| formula | space group | case | functional | remark | result | experiment |
|---|---|---|---|---|---|---|
| RbCuO | I4/mmm, no. 139 | initial structure: I4/m | MACE-MPA-0 (machine-learned potential) | - | volume 23.0 Å³/atom | volume 22.04 Å³/atom (diffraction) |
| half-Heusler ScPdSb | - | - | PBEsol | without LO-TO splitting | highest zone-center phonon 218 cm-1 | - |